First-principles data

With DFT (r2SCAN), we obtain for VCdAgO4 (I-4, #82) a V/N of 16.9 A^3/atom. Experimentally, VCdAgO4 (Pnma) has a volume of 13.29 Å³/atom (diffraction).
With hybrid DFT (HSE06), we obtain for Y3Sb5O12 (I-43m, #217) a calculated E_g^dir of 4.21 eV.
Calculations on Cu3Sc2KP4 (P3m1, #156) with r²SCAN+rVV10, for the best-conducting or the mean polarisation (remark: above a zero of ε1 at 1.48 eV that is too damped to count) yield a ħω_p of the lowest plasmon (most conductive polarisation or polarisation average) of 15.86 eV.
Calculations on Sn4KP3 (R-3m, #166) with r²SCAN+rVV10 yield a V/N of 26.0 A^3/atom.
Calculations on Rh2ThGe2 (I4/mmm, #139) with DFT (r2SCAN) yield a decomposition energy ΔE_d (compound minus competing phases) of 23 meV per atom and a DOS(E_F) of 0.64 per eV per atom.
Calculations on PdIBr (Pc, #7) with r²SCAN+rVV10 yield a density of 6.02 g/cm³, a decomposition energy ΔE_d (compound minus competing phases) of 31 meV per atom and an atomization energy per atom of 2.77 eV/atom.
With DFT-PBEsol, we obtain for Zr5Sb3P (P63/mcm) an average linear CTE at 300 K from full quasi-harmonic PBEsol calculations of 10.8 ppm/°C and a magnitude ratio of negative to positive mode contributions to the CTE at 300 K (PBEsol) of 0.0 %.
Calculations on ScKSeS (R-3m, #166) with r²SCAN+rVV10, with polar phonons by Feynman's polaron yield a phonon-renormalized hole mass (Fröhlich polaron) of 1.197 m_0.
With DFT (r2SCAN), we obtain for In2Ru2AcB (P4/mmm, #123) a density of 9.54 g/cm³, a decomposition energy ΔE_d (compound minus competing phases) of 37 meV per atom, an atomization energy per atom of 4.94 eV/atom and a DOS(E_F) of 0.26 per eV per atom.
Calculations on CsK3AuBi (Cmcm) with hybrid DFT (HSE06) yield a calculated E_g^dir of 0.96 eV.
With r²SCAN+rVV10, we obtain for CaTe3 (Im-3m) a photon-energy span of the optically clear window above the lowest-lying plasmon mode of 0.54 eV, a photon-energy span of the hyperbolic band of 0.00 eV, a C* of 25, a L* value of 96, a colour coordinate a* of -6 and a CIELAB b* of 24.
With DFT-PBEsol, we obtain for Au2ReNb2 (I4/mmm, #139) a density of 15.38 g/cm³ and a DOS(E_F) of 0.41 per eV per atom.
With hybrid DFT (HSE06), we obtain for Li2MgSnTe4 (I-4) a calculated band-gap energy of 1.96 eV.
With r²SCAN+D4, we obtain for TiS2C2N2Cl2 (P-1, #2) a formation energy from the elements of -0.59 eV/atom.
Calculations on Al2Th2C3 (C2/m, #12) with DFT-PBEsol yield a V/N of 15.4 A^3/atom.
Calculations on BeAs (I41/amd, #141) with DFT (r2SCAN) yield a density of 4.28 g/cm³, a decomposition energy ΔE_d (compound minus competing phases) of 11 meV per atom and an atomization energy per atom of 3.52 eV/atom.